DFT results

HSE06 gives Mg₄Ni₂TiO₈ [I4/mmm, no. 139] a mean atomic volume of 10 Å³/atom.

r²SCAN predicts that Ca₅IrSi₂ [Fmmm, no. 69] has a mean atomic volume of 26 Å³/atom.

Experimentally, PbF2 (Fm-3m) has a volume of 18.02 Å³/atom (diffraction). PBE predicts that PbF₂ (lead fluoride) [Cmcm, no. 63] has a mean atomic volume of 18 Å³/atom.

In experiments on Sr4Fe4O11 (Cmmm), the volume is 12.17 Å³/atom (diffraction). r2SCAN+U gives Sr4Fe4O11 [Cmmm] a mean atomic volume of 12 Å³/atom.